First-principles data

* Cs2LaLuO4 in C2/m: DFT (r2SCAN) atomic volume 19.5 Å³/atom
* FeRe2O8 in P-1: r2SCAN+U ΔH_f -1.81 eV/atom
* MnCl2·H2O in Pnma: r2SCAN+rVV10 ΔH_f -1.39 eV/atom; vs lab value: formation enthalpy -789.6 kJ/mol for MnH2Cl2O (298 K, quoted from the National Bureau of Standards tables)
* TiAsTe in Immm: DFT (r2SCAN) shear modulus G 69.7 GPa, elastic modulus (E) 165 GPa
* NaBF4 in I-4: DFT (r2SCAN) r2SCAN electronic dielectric constant 1.72
* K4(SO4)Te in R3m: r2SCAN+rVV10 atomic volume 26.4 Å³/atom
* ordered Cs0.5K0.5Cl in I41/amd: r2SCAN+rVV10 calculated band gap 5.36 eV
* BaI2 in Fm-3m: DFT (PBE) crystal density 4.47 g/cm^3, energy above the convex hull of competing phases 4 meV atom⁻¹, atomisation energy per atom 3.33 eV/atom; vs lab value: BaI2 (Pnma): cohesive energy 237 kcal/mol; BaI2 (orthorhombic, Pnma): density 5.15 g/cm³ (298 K)
* SnP2Se6 in R3: HSE06 with spin-orbit coupling calculated band gap 1.33 eV
* Gd2NiSi2 in C2/m: DFT (r2SCAN) crystal density 7.38 g/cm^3, energy above the convex hull of competing phases -2 meV atom⁻¹, atomisation energy per atom 5.22 eV/atom, electronic density of states at the Fermi level N(E_F) 0.46 per eV per atom
* Ruddlesden-Popper Ba2SnO4 in I4/mmm: HSEsol calculated minimum direct band gap 5.00 eV, crystal density 6.83 g/cm^3; vs lab value: Ba2SnO4 (I4/mmm): density 6.4 g/cm³ (nanostructure, experimental, nanocrystalline powder, hydrostatic in toluene)
* V4O5 in C2/m: r2SCAN+U net magnetization 0.00 μB/atom